In experiments on Ti (P63/mmc), the work function is 4.3 eV (typical literature value). rev-vdW-DF2 predicts that the (10$\bar{1}$0) omega-titanium surface (thickness t = 18.5 Å) has a work function of 3.58 eV.
WC gives ZnN2H4Se (space group P21) a computed widest gap near the Fermi level of 2.663 eV and a computed gap between filled and empty levels of 2.663 eV.
rev-vdW-DF2 gives a neutral missing selenium atom in In$_2$SeS (space group R3m, no. 160) (28-atom simulation cell, with respect to the elemental phases) a formation energy of 1.92 eV.
DFT-r2SCAN predicts that tin replacing silicon in C54 titanium disilicide (4.17% Sn doping, -3% biaxial strain in the (010) plane) has a density of states within about 0.4 eV of the Fermi level of 0.325 states/eV per atom.
MACE-MPA-0 (machine-learned potential) predicts that the (001) BaLa$_2$ZrO$_6$ surface (space group P2$_1$/c, no. 14) (thickness t = 12.0 Å) has a surface energy of 0.48 J/m2.
DFT-r2SCAN predicts that a two-dimensional crystal of CuGaI$_4$ (space group C2/m, no. 12) (3-layer-thick film) has a work function of 5.14 eV.
PBE+D3 gives the (11$\bar{2}$0) CdHgSTe surface (space group R3m, no. 160) (thickness t = 8.7 Å) an electron affinity of 4.41 eV.
DFT-PBE predicts that TaNbP2 (space group Cm) has a lowest optical phonon at the zone centre (negative if imaginary) of 131.2 cm⁻¹.
PBE+D3 predicts that the (11$\bar{2}$0) InGaPSb surface (space group R3m, no. 160) (thickness t = 6.4 Å) has an ionization energy of 4.92 eV.
DFT (LDA) gives the (001) surface of GaScO3 (space group C2/m) (11.7 Å film) an electron affinity of 4.58 eV.
DFT-r2SCAN gives a neutral oxygen interstitial defect in Sn$_3$Si$_4$ (space group Cm, no. 8) (supercell size: 42 atoms, chemical potential limit: Si-rich) a formation energy of -3.81 eV.
MACE-MPA-0 (machine-learned potential) gives the (11-20) surface of InGaO3 (space group R3c) (5.3 Å film) a surface energy of 1.08 J/m2.
PBE0+D3(BJ) predicts that the (11-20) surface of HgZnO2 (space group P3m1) (3.4 Å film) has a computed band gap of 4.10 eV.
DFT-PBEsol predicts that the (100) SnSiO$_4$ surface (space group P$\bar{4}$2$_1$m, no. 113) (thickness t = 4.5 Å) has an electron affinity of 5.13 eV.
In experiments on RhPb2 (I4/mcm), the volume is 21.64 Å³/atom (diffraction). PET-OMat-S (machine-learned potential) gives RhPb$_2$ (space group I4/mcm, no. 140) a volume of 23.0 Å³/atom.
HSEsol predicts that C substituting for N (site 3 of 4) in Ge3N4 (space group P31c) (1 in 16) has a computed gap between filled and empty levels of 0.000 eV.
vdW-DF-C09 gives a sheet of Bi2AsSb3Se4Te5 (remark: doubtful) an ionization energy of 4.98 eV.
HSE03 gives a neutral missing oxygen atom (site 5 of 8) in HfTi$_3$O$_8$ (space group Pm, no. 6) (24 atoms/cell) a computed widest gap near the Fermi level of 2.756 eV and a computed gap between filled and empty levels of 1.389 eV.
DFT-PBE gives a sheet of Nb2SnPtS8 a density of states within about 0.4 eV of the Fermi level of 0.440 states/eV per atom.
DFT-PBE gives TiSiC$_2$ (space group R3m, no. 160) a computed widest gap near the Fermi level of 1.332 eV and a computed gap between filled and empty levels of 1.332 eV.
revPBE+D3 predicts that Al$_3$BP$_4$ (space group P$\bar{4}$3m, no. 215) has a transverse speed of sound in a polycrystal of 4.939 km/s and an elastic Debye temperature of 621.5 K.
PBE+D3 predicts that a (010) thin film of InSn (roughly 10 Å in thickness, a {110} face of the cubic parent, outermost indium substituted with thallium) (remark: doubtful) has a density of states within about 0.2 eV of the Fermi level of 0.541 states/eV per atom.
DFT-PBEsol predicts that the (110) surface of MnFe (space group Pm-3m) (5.9 Å film) has a density of states within about 0.2 eV of the Fermi level of 1.542 states/eV per atom, a spin polarisation near the Fermi level of 26.16 % and a largest spin moment on one atom of 2.122 μB.
PBE+D3(BJ) predicts that a two-dimensional crystal of In$_2$GaS$_4$ (space group P3m1, no. 156) (number of layers: 1) has a density of states within about 0.2 eV of the Fermi level of 0.415 states/eV per atom.
DFT-PBEsol gives the (110) surface of TaNbC2 (space group P4/mmm) (6.7 Å film) a surface energy of 1.77 J/m2.
r2SCAN+D3(BJ)-ATM predicts that a neutral N vacancy (site 4 of 6) in GaAlB4N6 (space group Cm) (36-atom cell) has a net spin moment of the cell of 1 μB and a largest spin moment on one atom of 0.119 μB.
DFT-r2SCAN gives In4PAsSb2 (space group R3m) (remark: doubtful) a density of states within about 0.4 eV of the Fermi level of 0.040 states/eV per atom.
DFT-PBE predicts that a neutral missing nitrogen atom (site 4 of 6) in Y$_2$Ga$_2$AlInN$_6$ (space group P1, no. 1) (36-atom simulation cell, with respect to the elemental phases) has a formation energy of 2.73 eV.
DFT-PBE predicts that a neutral missing aluminum atom in Al$_2$Pd$_3$ (space group I4/mmm, no. 139) (supercell size: 25 atoms, chemical potential limit: Al-rich) has a formation energy of 2.22 eV.
DFT-HSE06 gives the (11$\bar{2}$0) B$_2$NP surface (space group P3m1, no. 156) (thickness t = 8.6 Å) a computed smallest direct gap of 1.677 eV.
PBE+D4 gives the (0001) hexagonal copper monosulfide surface (thickness t = 5.4 Å) a work function of 4.53 eV.
In the lab, undoped SiC (3C, F-43m) shows a band gap of 2.3 eV (indirect). DFT-PBEsol gives B substituting for C in 3C-SiC (space group F-43m) (1 in 16) a computed widest gap near the Fermi level of 0.952 eV and a computed gap between filled and empty levels of 0.000 eV.